Calculated properties

| Formula | Symmetry | Case | experiment | Theory | Remark | Result |
|---|---|---|---|---|---|---|
| tetragonal CdMgO4Zn2 | I-4m2 | - | - | PBEsol+U | doubtful | mh* (harmonic average over directions) 0.670 mₑ |
| CdPb3Se4 | I-42m | - | - | HSE | - | ΔHf -0.46 eV per atom |
| tetragonal MnOs4V5 | P4/mmm | - | - | MACE-MPA-0 (machine-learned potential) | - | elastic stiffness coefficient c44 115.2 GPa; Voigt-Reuss-Hill Poisson ratio ν_VRH 0.328; polycrystalline P-wave velocity 5.464 km s⁻¹; polycrystalline shear wave velocity 2.763 km s⁻¹; θD from the mean sound velocity 388.7 K |
| rhombohedral Ag2Mo2O8Pb | R-3m | - | - | OFR2 | - | mh* (harmonic average over directions) 0.823 mₑ |
| Mg8S5Se2Te | P3m1 | - | - | PET-OMat-S (machine-learned potential) | without LO-TO splitting | top zone-centre optical mode 378 cm-1 |
| trigonal CTi2 | P-3m1 | - | - | GGA-PBEsol | - | atomic volume 12.9 Å³/atom |
| orthorhombic F4Nb3O8V | Pmm2 | - | - | r²SCAN | - | ΔHf -2.98 eV per atom |
| orthorhombic CoNiTa4 | Cccm | - | - | MS-B86bl | doubtful: it includes the strain energy of another functional's geometry | energy relative to the Cmme ordering -3.846 meV atom⁻¹ |
| tetragonal Al5Cu3NiRh | P4mm | biaxially strained by +1% in the (100) plane | - | HSE | - | atomic volume 13.0 Å³/atom |
| triclinic C17H22B10 | P-1 | under an applied pressure of 6 GPa | C17H22B10 (P-1): a = 6.971, b = 11.76, c = 12.98 Å (single crystal, 293 K, single-crystal X-ray diffraction, on the paper's own axes) | r2SCAN+D3(BJ) | - | unit cell dimension a 6.261 angstrom; cell length b 11.08 angstrom; lattice constant c 11.42 angstrom; volumetric mass density 1.562 g/cc; mean distance to the closest neighbouring atom 1.158 angstrom; minimum first-shell distance around H 1.070 angstrom |
| Pt2Ni3Al5 | P2/m | +2.4% uniaxial strain along [001], other dimensions held | - | GGA-PBEsol | - | N(E) within ~0.2 eV of EF 0.360 states/eV per atom; energy relative to the unstrained structure 5.979 meV atom⁻¹; σ_uniaxial (tensile > 0) 6.050 GPa |
| H4Hg2N2BrCl | Pmm2 | - | - | HSE | - | unit cell dimension a 4.506 angstrom; cell length b 6.864 angstrom; lattice constant c 5.320 angstrom; volumetric mass density 5.536 g/cc; mean distance to the closest neighbouring atom 1.526 angstrom; minimum first-shell distance around H 1.022 angstrom |
| In2Ge2O7 | Fd-3m | -1.5% biaxial strain in the (111) plane | - | GGA-PBEsol | - | mh* (harmonic average over directions) 1.822 mₑ; energy relative to the unstrained structure 4.696 meV atom⁻¹; mean in-plane stress (negative in compression) -4.595 GPa |
| monoclinic Au2GaSe3 | Cc | - | - | WC | - | calculated energy gap 0.00 eV |
| Pd12Ag3Sn | P4/mmm | - | - | r²SCAN | - | N(E) within ~0.4 eV of EF 0.872 states/eV per atom |
| trigonal C6Si3Ta2Ti | P3m1 | biaxially strained by +3% in the (11-20) plane | - | r²SCAN | - | atomic volume 12.6 Å³/atom |
| Sn3Zn2CdS3Se3 | Cm | - | - | AK13 | - | calculated energy gap 1.34 eV |
| TiMo2Cu | P4mm | - | - | PET-OMat-S (machine-learned potential) | - | bulk modulus K 177 GPa |
| monoclinic Al2K2SSe3 | Pm | - | - | GGA-PBEsol | - | mh* (harmonic average over directions) 1.929 mₑ; median of the optical transition energies 6.221 eV |
| orthorhombic B2CoFe | Amm2 | under biaxial strain of +3% in the (100) plane, other dimensions fixed | - | GGA-PBEsol | - | N(E) within ~0.2 eV of EF 0.683 states/eV per atom; average vF 2.017 10⁵ m/s; spin polarization P close to the Fermi level -33.43 %; mean in-plane stress (negative in compression) 17.66 GPa |
| BaCu2O2 | I41/amd | - | volume = 16.48 Å³/atom (diffraction) | WC | - | atomic volume 16.1 Å³/atom |
| triclinic AsF3Ge3O4 | P1 | - | - | HSE | doubtful: it includes the strain energy of another functional's geometry | ΔHf -1.59 eV per atom |
| tetragonal Fe2PbSi | P4/mmm | - | - | GGA-PBEsol | - | volumetric mass density 9.743 g/cc; mean distance to the closest neighbouring atom 2.516 angstrom; unit cell dimension a 2.983 angstrom; lattice constant c 6.648 angstrom; average nearest-neighbor distance at the 14-coordinate Pb site 3.050 angstrom |
| tetragonal As2Cr2O5Sc2Sr3 | I4/mmm | - | - | r²SCAN | - | N(E) within ~0.4 eV of EF 0.245 states/eV per atom; largest on-site spin moment 3.229 μB |